Computed values

With SevenNet-0 (machine-learned potential), we obtain for SrCaRu2O6 (space group I-42m, #121) an E_f of -1.79 eV atom⁻¹.
With DFT (LDA), we obtain for zinc-blende ZnS (space group F-43m) (-0.5% biaxial strain in the (111) plane) an atomic volume of 18.6 Å3/atom. As measured, unstrained ZnS (F-43m) has a volume of 19.84 Å³/atom (diffraction).
With SevenNet-l3i5 (machine-learned potential), we obtain for Co2Ni2VSi3 (space group Pm, #6) a bulk modulus K of 178 GPa.
Calculations on KYTi2O6 (space group P4/mmm, #123) (under 6 GPa) with DFT-PBE (remark: doubtful) yield a mh* (harmonic average over directions) of 1.156 m_0.
With DFT-PBEsol, we obtain for Ga3Al2AsSb4 (space group Cm, #8) (-3% (001) biaxial strain, out-of-plane dimension fixed) an avg. NN distance rNN of 2.525 Å, a shortest As–X distance (X in the first shell) of 2.414 Å and a distance from arsenic to the furthest atom in its first coordination sphere of 2.465 Å.
With LAK, we obtain for Pb2LaTaO6 (space group Pmm2) (remark: doubtful: it includes the strain energy of another functional's geometry) an E_f of -2.61 eV atom⁻¹.
With DFT-PBE, we obtain for Mo12NiAl3 (space group Pmmm, #47) a largest atomic spin magnetic moment of 0.000 μB.
With optB88-vdW, we obtain for 2H graphite (carbon) ((0001) plane strained biaxially by -2.4%) a min. optical phonon freq. at Γ (imag. as negative) of 33.83 cm^-1.
With SevenNet-l3i5 (machine-learned potential), we obtain for cadmium metastannate (space group Cm, #8) an E_f of -1.31 eV atom⁻¹.
With DFT-PBE, we obtain for SnGeSi10 (space group Cm, #8) (applied [001]–[010] shear of +0.75%) a theoretical min. direct gap of 0.477 eV.
With DFT-r2SCAN, we obtain for Tl2CrO2F (space group P-3m1, #164) a net magnetic moment μ of 0.50 μB per atom.
With DFT-PBEsol, we obtain for RuCo (space group P3m1) (+2% biaxial strain in the (0001) plane) an atomic volume of 12.3 Å3/atom.
With DFT-PBE, we obtain for Ag6CSe (space group P-6m2) an E_f of 0.64 eV atom⁻¹.
Calculations on cubic lanthanum aluminum oxide (space group Pm-3m, #221) ((001) plane strained biaxially by -0.75%) with DFT-PBEsol yield an atomic volume of 10.6 Å3/atom. In experiments on unstrained LaAlO3 (Pm-3m), the volume is 11.11 Å³/atom (diffraction).
Calculations on boric oxide (space group R-3c, #167) ((0001) plane strained biaxially by +1%) with PBE0@PBE yield a theoretical band-gap energy of 7.32 eV. As measured, unstrained B2O3 (amorphous) has an optical gap of 7.2 eV (UV absorption edge).
Calculations on InGaAl6N8 (space group Pm, #6) with DFT-r2SCAN yield a mh* (harmonic average over directions) of 0.948 m_0.
Calculations on Al2AsSb (space group P-4m2) with DFT-r2SCAN yield an E_f of -0.41 eV atom⁻¹.
Calculations on Y2InGaO6 (space group P-3m1, #164) with DFT-PBEsol yield a theoretical band-gap energy of 1.19 eV.
Calculations on InGaAlSb3 (space group P3m1, #156) with PET-OMat-S (machine-learned potential) yield a C44 of 20.46 GPa, a Poisson's ratio (Hill) of 0.274, a Vickers hardness HV from an empirical formula of 3.402 GPa, an isotropic aggregate VP of 3.822 km/s, an aggregate shear-wave velocity VS of 2.133 km/s and a Debye temperature from elastic constants of 222.2 K.
Calculations on InScMn2O6 (space group P-3m1) (-1.2% biaxial strain in the (0001) plane) with DFT (LDA) yield a net magnetic moment μ of 0.74 μB per atom.
Calculations on W2Ti2SeSTe6 (space group Pm, #6) ((001) plane strained biaxially by +1.5%) with optB88-vdW yield an atomic volume of 26.9 Å3/atom.
Calculations on BaPbSn2O6 (space group Amm2, #38) with PBEsol+U yield a conduction-band effective mass of 0.21 m_0.
Calculations on Mg2AsCl (space group P3m1, #156) ((0001) plane strained biaxially by -1.2%) with DFT-PBEsol (remark: without LO-TO splitting) yield a maximum zone-center phonon frequency (no LO-TO splitting) of 336 cm^-1.
Calculations on Hf2Si3C4Ge (space group R3m, #160) ((0001) plane strained biaxially by -1.5%) with rev-vdW-DF2 yield a density of states within about 0.2 eV of the Fermi energy of 0.187 states/eV per atom, an energy relative to the unstrained structure of 6.901 meV/atom and a mean in-plane normal stress in the tension-positive convention of -5.476 GPa.
Calculations on a 2D sheet of Ga2SeS (in-plane strain: +0.5%, biaxial) with DFT-PBE (remark: doubtful) yield a mh* (harmonic average over directions) of 2.398 m_0.
Calculations on MnFePdNi5 (space group P4/mmm, #123) ((100) plane strained biaxially by -0.8%) with MACE-MPA-0 (machine-learned potential) yield an energy relative to the unstrained structure of 1.283 meV/atom and a mean in-plane normal stress in the tension-positive convention of -2.182 GPa.
With PBEsol0, we obtain for titanium orthosilicate (space group Cmmm, #65) a theoretical band-gap energy of 3.41 eV.
Calculations on wurtzite HgSe (space group P63mc) with Stillinger-Weber (force field) (remark: without LO-TO splitting) yield a maximum zone-center phonon frequency (no LO-TO splitting) of 216 cm^-1. In the lab, HgSe (F-43m) shows a highest zone-centre phonon of 132 cm⁻¹ (far-infrared reflectivity).
With PBE0@PBE, we obtain for zinc tungsten oxide (space group P2/c, #13) a theoretical band-gap energy of 5.35 eV.
Calculations on a sheet of TaSSe with DFT-PBEsol yield a density of states within about 0.2 eV of the Fermi energy of 0.804 states/eV per atom and an in-plane ⟨Y2D⟩ of 100.1 N/m.
With GFN1-xTB (tight binding), we obtain for In3PAs2 (space group Imm2, #44) a bulk modulus K of 57 GPa.
Calculations on ZnCd3O4 (space group Pm-3m, #221) with revPBE yield an E_f of -0.99 eV atom⁻¹.